With MACE-MPA-0 (machine-learned potential), we obtain for the (10-10) surface of CoCu (P-3m1) (4.4 Å film) a surface energy γ of 1.78 J/m^2.
With DFT-PBEsol, we obtain for a (010)-oriented surface of ZnHg₂Te₃ (Imm2) (t_film = 13.8 Å) a calculated smallest valence-to-conduction band gap at the same k-point of 0.550 eV.
Calculations on luzonite AlGa3As4 (P-43m) with DFT-PBE yield an enthalpy of mixing ΔH_mix from the F4̄3m end members AlAs and GaAs of 2.817 meV atom⁻¹.
Calculations on NaBi (P4/mmm) with DFT (LDA) yield a density of states N(E) averaged over approximately EF ± 0.4 eV of 0.395 states/eV per atom.
With DFT-PBEsol, we obtain for Al₂La₂I (P6₃/mmc) a density of states N(E) averaged over approximately EF ± 0.4 eV of 0.500 states/eV per atom.
Calculations on a (112̄0)-oriented surface of FeNi (R3̄m) (t_film = 5.0 Å) with DFT-r2SCAN yield a density of states N(E) averaged over approximately EF ± 0.2 eV of 0.952 states/eV per atom, a spin polarization around the Fermi energy of -68.46 % and a maximum spin magnetic moment on a single atom of 3.194 μ_B.
Calculations on K₅RbCl₆ (C2/m) with DFT-PBE (remark: doubtful: it includes the strain energy of another functional's geometry) yield a ΔEf of -2.02 eV per atom.
With PET-OMat-S+D3(BJ) (machine-learned potential), we obtain for antifluorite K2Se (Fm-3m) a longitudinal acoustic velocity (polycrystalline average) of 3.489 km/s, a polycrystalline shear wave velocity of 1.660 km/s and an elastic-constant Debye temperature TD of 167.1 K.
With DFT-HSE06, we obtain for KTaO3 (Pm-3m) a calculated width of the largest electronic gap close to EF of 3.508 eV and a calculated highest occupied to lowest unoccupied eigenvalue gap of 3.508 eV. When it is measured, the band gap is 3.55 eV (295 K, spectroscopic ellipsometry).
With DFT (LDA), we obtain for C substituting for N (site 3 of 6) in AlB5N6 (Cm) (1 in 24) a substitutional energy of 4.58 eV.
Calculations on a neutral S vacancy (site 2 of 3) in Mo2S3Se (P3m1) (24-atom cell, from the pure elements) with DFT (LDA) (remark: doubtful: it includes the strain energy of another functional's geometry) yield a defect formation energy of 3.47 eV.
With DFT-PBE, we obtain for a slab cut parallel to the (110) plane of Mg₂BaN₂ (approximately 11 Å thick, indexed in the unit cell of the ordered structure) (remark: doubtful) a work function Φ of 2.36 eV.
Calculations on B2 iron rhodium with DFT-PBE yield a magnetic moment of 2.11 μB per atom. Experimentally, it has a saturation moment per atom of 1.85 μB (CsCl-type, polycrystal, 52.0 at.% Rh; high-temperature ferromagnetic phase, extrapolated to 0 K, magnetization).
With DFT-PBEsol, we obtain for a (100)-oriented surface of AlGa₄As₅ (I4̄) (t_film = 9.1 Å) a calculated smallest valence-to-conduction band gap at the same k-point of 1.029 eV. Experiment gives Al0.2Ga0.8As (alloy, F-43m) a band gap of 1.76 eV (film, low temperature, -400 mV bias, photocurrent onset).
Calculations on Ni₂PtIrSi₄ (Pm) with DFT-r2SCAN yield a density of states N(E) averaged over approximately EF ± 0.4 eV of 0.250 states/eV per atom.
Calculations on a (112̄0)-oriented surface of wurtzite gallium antimonide (t_film = 8.6 Å) with DFT-PBEsol yield a surface energy γ of 0.49 J/m^2.
Calculations on a neutral oxygen self-interstitial in GaInCu₂O₄ (P3̄m1) (32 atoms/cell) with DFT-PBEsol (remark: doubtful: the moment doesn't fit the electron count, so bands are partly filled on this k-mesh) yield a net spin magnetization integrated over the cell of 0.864 μ_B and a maximum spin magnetic moment on a single atom of 0.168 μ_B.
With DFT-PBE, we obtain for a neutral copper monovacancy (site 2 of 2) in Cu₃Li (I4/mmm) (Cu-rich environment, 32 atoms per supercell) a defect formation energy of 0.94 eV.
Calculations on MoWTaS₆ (Cm) with r²SCAN+rVV10 yield an average volume per atom of 18.4 Å3/atom.
Calculations on a neutral yttrium monovacancy in rock-salt yttrium nitride (Fm3̄m) (Y-rich environment, 32 atoms per supercell) with AM05 (remark: doubtful: it includes the strain energy of another functional's geometry) yield a defect formation energy of 8.83 eV.
Calculations on a neutral sulfur monovacancy (next to 3 Mo) in Mo₃TaS₆Se₂ (Imm2) (24 atoms/cell) with PBE+D3(BJ) yield a density of states N(E) averaged over approximately EF ± 0.4 eV of 0.307 states/eV per atom.
Calculations on YMn6Sn2Si2Ge2 (P6/mmm) with PW91 (remark: doubtful: it includes the strain energy of another functional's geometry) yield an enthalpy of mixing ΔH_mix from the P6/mmm end members YMn₆Sn₄Ge₂ and YMn₆Si₄Ge₂ of 65.77 meV atom⁻¹.
Calculations on AlInCdO₄ (R3m) with SevenNet-l3i5+D3(BJ) (machine-learned potential) yield a ΔEf of -1.94 eV per atom.
Calculations on a (100)-oriented surface of Ti₂Hf₃N₅ (C2/m) (t_film = 13.6 Å) with DFT-PBE yield a ⟨dNN⟩ of 2.123 Å, a vertical distance between the film's topmost and bottommost nuclei of 12.38 Å and a min. internuclear distance of 2.000 Å.